Calculations on orthorhombic Ir2Hf (Cmmm) with DFT (LDA) yield an atomic volume of 15.5 Å3/atom.
Calculations on tetragonal Al4InPSb4 (I-4) with PET-MAD-S 1.6 (machine-learned potential) yield an atomic volume of 28.3 Å3/atom.
Calculations on Ti4Pt4Sn3Si (Amm2) with DFT-PBEsol yield an atomic volume of 18.7 Å3/atom.
Calculations on tetragonal Ru3Nb2Mo (P4/mmm) with DFT (r2SCAN) yield an atomic volume of 15.4 Å3/atom.
Calculations on monoclinic Ce3Li2NaS6 (C2/m) with DFT-PBEsol yield an atomic volume of 21.9 Å3/atom.
Calculations on tetragonal ZrO2 (under uniaxial strain of +2% in the [001] direction) with rigid-ion Morse (force field) (remark: doubtful) yield an atomic volume of 11.2 Å3/atom. Measurements on unstrained ZrO2 (P42/nmc) find a volume of 11.16 Å³/atom (diffraction).
With hybrid DFT (HSE06), we obtain for tetragonal Zn2Ta (I4/mmm) an atomic volume of 15.4 Å3/atom.
Calculations on orthorhombic BiTi4Hf4AsSb2 (Amm2) with hybrid DFT (HSE06) yield an atomic volume of 19.6 Å3/atom.
Calculations on tetragonal Al2SrS4 (I422) with SG4 yield an atomic volume of 22.7 Å3/atom.
With SevenNet-l3i5 (machine-learned potential), we obtain for trigonal Sc2MgGeO6 (P-3m1) (biaxial ε∥ = -0.8%, (0001) plane) an atomic volume of 12.7 Å3/atom.
Calculations on tetragonal ScCaP (P4/nmm) with OFR2 yield an atomic volume of 21.6 Å3/atom.
With DFT-PBEsol, we obtain for trigonal PbSi2CGe2 (P3m1) an atomic volume of 20.2 Å3/atom.
With MACE-MPA-0 (machine-learned potential), we obtain for monoclinic GaSbO4 (P2_1/c) an atomic volume of 11.2 Å3/atom.
With optB88-vdW, we obtain for trigonal BiHgLiF6 (P3) an atomic volume of 12.8 Å3/atom.
With DFT-PBEsol, we obtain for Pb4MgSe2Te3 (R3m) an atomic volume of 29.8 Å3/atom.
With PET-OMat-S (machine-learned potential), we obtain for rhombohedral AlTa2C (R3m) an atomic volume of 14.5 Å3/atom.
With GAM, we obtain for monoclinic PbTi5 (P2/m) an atomic volume of 18.5 Å3/atom.
With DFT (r2SCAN), we obtain for cubic PbZrBa2O6 (Fm-3m) (under uniaxial strain of +0.5% in the [111] direction) an atomic volume of 15.3 Å3/atom.
With hybrid DFT (HSE06), we obtain for monoclinic CoIr2Zr (C2/m) an atomic volume of 14.4 Å3/atom.
With PET-OMat-S (machine-learned potential), we obtain for monoclinic Os2Ca2SiGeC (Cm) an atomic volume of 18.0 Å3/atom.
Calculations on tetragonal CsHS (I4/m) with r2SCAN-L yield an atomic volume of 25.7 Å3/atom.
With TM, we obtain for tetragonal BiTi2Sc2Sb (I4mm) an atomic volume of 21.1 Å3/atom.
With MACE-MPA-0 (machine-learned potential), we obtain for rhombohedral HgPb3Te4 (R3m) an atomic volume of 44.8 Å3/atom.
Calculations on BiCuSeO (P4/nmm) (at 3 GPa) with PET-OMAD-S (machine-learned potential) yield an atomic volume of 16.3 Å3/atom.